We ran PBE on InAl3PAs3 (Cm) and found that its lattice constant a is 7.083 Å, its lattice parameter b is 4.090 Å and its cell parameter along the c axis is 26.86 Å.

When the zinc oxide (110) surface (F-43m) (9.7 Å thick film) is calculated with r2SCAN, the valence band maximum below the vacuum level is 6.09 eV. As measured, ZnO (P63mc) has an ionisation energy of 7.47 eV.

When Li4Bi2NbSbO12 (Imm2) is calculated with MACE-MPA-0+D3(BJ) (machine-learned potential), the maximum phonon frequency at Γ (simulation cell) is 866.6 cm-1 and the enthalpy of mixing ΔH_mix from the Amm2 end members Li2BiNbO6 and Li2BiSbO6 is 5.074 meV/atom.

We ran PBEsol on the (100) surface of ZrGeTe (P4/nmm) (15.5 Å film) and found that its calculated electronic band gap is 0.00 eV. Measurements on bulk ZrGeTe (tetragonal ZrSiS-type (PbFCl-type), P4/nmm) find a band gap of 0 eV (metallic, no gap).

We ran PBEsol on Ba2Pd4PNSb2 (P4mm) and found that its lattice constant a is 4.242 Å, its cell parameter along the c axis is 6.007 Å, its mass per unit volume is 7.597 g/cm^3, its average distance from each atom to its closest neighbor is 2.524 Å, its mean bond length at the P site for 5-fold coordination is 2.471 Å and its mean bond length at the N site for 5-fold coordination is 2.259 Å.

We ran revPBE on a substitutional Ag impurity at the Zn site (Ag_Zn) (site 3 of 4) in ordered Mg0.125Zn0.875O (Amm2) (1 in every 14 substituted) (remark: doubtful: it includes the strain energy of another functional's geometry) and found that its substitutional energy is 3.94 eV.

We ran PBE+rVV10L on a substitutional Bi impurity at the Se site (Bi_Se) in β-indium monoselenide (1 in every 16 substituted) (remark: doubtful: it includes the strain energy of another functional's geometry) and found that its substitutional energy is 1.98 eV.

When the layered hexagonal aluminum nitride (0001) surface (8.4 Å thick film) is calculated with PBEsol, the valence band maximum below the vacuum level is 5.46 eV. When AlN (P63mc) is measured, the ionisation energy is 9.5 eV (air-exposed epitaxial film, unchanged after sputter and anneal, synchrotron ARUPS).